- In$_{3}$Au$_{4}$Zn (P4/mmm, No. 123): PBEsol+D3(BJ) average DOS within approximately ±0.2 eV of the Fermi level 0.409 states/eV per atom
- BaMg$_{6}$Al$_{2}$ (P4/mmm, No. 123): DFT-r2SCAN E$_{form}$ -0.09 eV/atom
- Cd$_{3}$N$_{2}$ (cadmium nitride) (C2/m, No. 12): DFT-PBEsol wavenumber of the lowest-lying optical phonon at the Brillouin zone centre (negative if imaginary) 39.09 cm⁻¹
- AlB$_{3}$N$_{4}$ (P$\bar{4}$m2, No. 115), -1.5% uniaxial deformation along [110]: GLLB-SC calculated minimum vertical band gap 5.646 eV
- Ti$_{2}$ZrC$_{3}$ (Immm, No. 71): DFT-r2SCAN λ 0.250, electron mean free path λ (300 K) 16.59 nm
- PdAu4Sn (C2/m), +1.5% biaxial strain in the (010) plane: DFT-r2SCAN atomic volume 18.0 Å3/atom
- BeTe (P42/mnm), +1% uniaxial strain along [110]: SevenNet-l3i5 (machine-learned potential) E(ε) − E(0) 0.243 meV atom⁻¹, tension-positive uniaxial stress 0.326 GPa
- AgCd$_{2}$GaSe$_{4}$ (Pmn2$_{1}$, No. 31), lattice parameters set to AgCd$_{2}$GaS$_{4}$ values: SG4 calculated electronic band gap 0.88 eV; vs experiment: unstrained AgCd2GaSe4 (Pmn21): band gap 1.7 eV (293 K, optical absorption edge)
- B$_{3}$AlP$_{3}$As (Pmm2, No. 25): DFT-PBEsol atomic volume 14.0 Å3/atom
- HfRuSi (Pnma): PET-OMAD-S (machine-learned potential) (remark: without LO-TO splitting) highest-frequency Γ mode without LO–TO splitting 402 cm⁻¹
- Ta$_{3}$W$_{2}$Nb (P4/mmm, No. 123): DFT-r2SCAN atomic volume 17.2 Å3/atom
- Ga$_{2}$Al$_{2}$N$_{3}$Sb (Cmm2, No. 35): PET-OMat-S (machine-learned potential) E$_{form}$ -0.24 eV/atom
- AuAgIn4 (P4/mmm): DFT-HSE06 wavenumber of the lowest-lying optical phonon at the Brillouin zone centre (negative if imaginary) 53.30 cm⁻¹
- AgZr2Sn (I4/mmm): DFT (LDA) average DOS within approximately ±0.2 eV of the Fermi level 0.794 states/eV per atom, Fermi velocity averaged over the Fermi surface 3.881 10⁵ m/s
- Hf$_{2}$V$_{2}$CN$_{3}$ (Pmm2, No. 25): DFT-PBEsol average DOS within approximately ±0.2 eV of the Fermi level 0.550 states/eV per atom, spin polarisation in the vicinity of the Fermi level 2.86 %
- RbP$_{3}$ (I4/mcm, No. 140): M06-SX calculated minimum vertical band gap 2.095 eV